Simulation summary

Calculations on kotulskite (palladium monotelluride) (P63/mmc, hexagonal) (+1% biaxial strain in the (0001) plane) with HSE06 yield a computed E_g of 0.00 eV. Experiment gives unstrained PdTe (P63/mmc) a band gap of 0 eV (a metal, no gap).
Calculations on rhombohedral CaLa2ZrO6 (R3, rhombohedral) with PBEsol yield an ε_s of 20.9.